Task: estimate the r2SCAN result for stannite Cu$_{2}$ZnSiTe$_{4}$ (-0.75% strain applied along the [110] axis).
Answer: volume 26.5 Å³ per atom

Task: estimate the LDA result for HfS$_{2}$ [R$\bar{3}$m] (-1% strain applied along the [0001] axis).
Answer: energy relative to the unstrained cell 0.522 meV/atom and uniaxial stress, positive in tension -0.402 GPa

Q: What does r2SCAN give for CuAuCdSnTe4 [I-4]?
A: The computed band gap is 0.00 eV.

Task: estimate the r2SCAN result for Cd$_{2}$STe [I$\bar{4}$2d].
Answer: volume 29.9 Å³ per atom

Q: What does r2SCAN give for NbZn2 [I4/mmm] (remark: without LO-TO splitting)?
A: The highest zone-center phonon frequency is 213 cm⁻¹.

Task: estimate the HSE06+D3 result for ScInS$_{3}$ [P2$_{1}$/m] (+1.5% strain applied along the [010] axis).
Answer: volume 24.9 Å³ per atom

Task: estimate the LDA result for PtSiGe [Pmn2$_{1}$].
Answer: volume 16.4 Å³ per atom

Task: estimate the r2SCAN result for Pb$_{4}$HgSe$_{3}$Te$_{2}$ [R3m].
Answer: formation energy -0.47 eV per atom

Q: What does PBEsol give for TiAu3 [I4/mmm]?
A: The resistivity at 300 K is 36.0 μΩ cm.

Task: estimate the TM result for VRuGa [I4mm] (remark: doubtful: the cell isn't fully relaxed).
Answer: formation energy -0.41 eV per atom

Q: What does HSE06 give for ZrNiSi [P6$_{3}$mc]?
A: The formation energy is -0.94 eV per atom.

Task: estimate the PBEsol result for Y$_{3}$AsBi$_{2}$ [P$\bar{3}$m1] (lattice fixed to that of Y$_{3}$PBi$_{2}$).
Answer: density of states within about 0.2 eV of the Fermi level 0.203 states/eV per atom

Task: estimate the PET-OMAD-S (machine-learned potential) result for Ba$_{2}$SrCaS$_{4}$ [P2/m] (+1.5% strain applied along the [100] axis).
Answer: volume 28.2 Å³ per atom

Task: estimate the PBEsol result for half-Heusler YPtSb.
Answer: computed smallest direct gap 0.361 eV
In experiments on it, the band gap is 0.16 eV (high-temperature resistivity).

Task: estimate the r2SCAN result for Pt$_{2}$AgZn [P4/mmm] (remark: doubtful).
Answer: mean Fermi velocity 10.02 10⁵ m/s

Task: estimate the PBEsol result for MgRh$_{2}$ [Fd$\bar{3}$m].
Answer: bulk modulus 169 GPa

Q: What does PET-MAD-S 1.6 (machine-learned potential) give for Zn2Ge2P3Sb [C2] (-1.2% uniaxial strain along [010])?
A: The lowest optical phonon at the zone centre (negative if imaginary) is 82.27 cm⁻¹.

Task: estimate the PBEsol result for ZnTe [R3m] (remark: doubtful).
Answer: mean electronic relative permittivity 8.966 and long-wavelength refractive index (mean over directions) 2.994
Experimentally, ZnTe (cubic, point group -43m, F-43m) has a refractive index of 3.06 (single crystal, at 589 nm). Experimentally, ZnTe (sphalerite, F-43m) has an electronic permittivity of 7.28.

Q: What does LDA give for LuScB$_{4}$ [Pmmm]?
A: The volume is 10.2 Å³ per atom.

Task: estimate the PET-OMAD-S (machine-learned potential) result for In4As3Sb [R3m] (-1% biaxial strain in the (0001) plane) (remark: without LO-TO splitting).
Answer: highest zone-center phonon frequency 214 cm⁻¹

Q: What does LDA+U give for VMoF$_{6}$ [R$\bar{3}$] (remark: doubtful: it relaxed to a cell whose proportions differ from the given one's by over 8%)?
A: The lowest optical phonon at the zone centre (negative if imaginary) is 140.8 cm⁻¹.

Q: What does r2SCAN give for cubic double perovskite Sr$_{2}$AlNbO$_{6}$ (+0.8% strain applied along the [110] axis)?
A: The volume is 11.9 Å³ per atom.

Q: What does HSE06 give for Sn$_{3}$Si$_{7}$ [I$\bar{4}$m2]?
A: The shear modulus (Hill average) is 46.64 GPa, the Young's modulus (Hill average) is 116.2 GPa, the elastic constant C11 is 140.3 GPa, the elastic constant C12 is 37.52 GPa, the elastic constant C13 is 50.54 GPa and the elastic constant C33 is 127.6 GPa.

Q: What does SCAN0 give for Sc2AlN3 [Immm] (at 2 GPa)?
A: The computed smallest direct gap is 3.868 eV.